Computed values

Crystal & Symmetry & System & experiment & Method & Remark & Magnetization M [Bohr magnetons per atom] \\
\hline
Ba4AlFeNb2O12 & No. 38 & uniaxial strain ε = +1.5% along [010] & - & r²SCAN & - & 0.25 \\
CrTiCN & No. 47 & (001) in-plane biaxial strain of +2.4% & - & r2SCAN+rVV10 & - & 0.00 \\
Ru3Co2Ni & No. 164 & - & - & PW91 & - & 0.54 \\
Fe2Co3Ni3 & P4mm & +3% biaxial strain in the (001) plane, other dimensions held & - & PBEsol & - & 1.51 \\
AlFe3O6 & No. 146 & - & - & PBEsol & - & 0.50 \\
MnCo3P4O16 & No. 6 & - & - & PBE+U & - & 0.00 \\
NaFe4V3O12 & No. 2 & - & - & r²SCAN & - & 0.00 \\
Sr2Ni4Cu2P5 & No. 139 & - & - & PBE & - & 0.00 \\
Sr2RuNbO6 & No. 87 & (001) in-plane biaxial strain of -3% & - & optB88-vdW & - & 0.10 \\
Ti3Fe5 & Im-3m & -3% biaxial strain in the (001) plane, other dimensions held & - & PBEsol & - & 0.52 \\
SmTiO2S & No. 123 & - & - & PBE & - & 1.15 \\
Sr2NiCoO6 & No. 123 & (100) in-plane biaxial strain of -3.6% & - & PBE & - & 0.38 \\
Ni & - & - & saturation moment per atom 0.61 μB (fcc) & optB86b-vdW & - & 0.64 \\
L10 FePd & - & - & FePd (alloy, Fm-3m): saturation moment per atom 1.685 μB (magnetic induction) & PBEsol & - & 1.62 \\
Mn & No. 217 & - & - & PBE & doubtful & 0.33 \\
Fe3CoNi8 & No. 10 & uniaxial strain ε = +2.25% along [001] & - & r²SCAN & - & 1.40 \\